Simulation summary

SevenNet-0 (machine-learned potential) predicts that Sr2HfRuO6 (P4/mmm) has a volume of 13.4 Å³/atom.
DFT-PBE gives NaPb2O6I (Fm-3m) a volume of 14.2 Å³/atom.
MACE-MPA-0 (machine-learned potential) gives α-PbO2-type SnO2 (Pbcn) a volume of 12.3 Å³/atom. Measurements on SnO2 (P42/mnm) find a volume of 11.91 Å³/atom (diffraction).
DFT-PBE gives SnPbGe2 (P-4m2) a volume of 31.7 Å³/atom.
DFT-PBEsol gives MoV4P5 (R-3m) (at 8 GPa) a volume of 13.1 Å³/atom.
PBE+U predicts that BaBi2V2O9 (Cmc2_1) has a volume of 16.1 Å³/atom.
PET-OMat-S (machine-learned potential) predicts that SrNiSnH (P4/nmm) has a volume of 19.9 Å³/atom.
PET-OMAD-S (machine-learned potential) gives ordered Hg0.5Zn0.5Te (R3m) a volume of 31.2 Å³/atom.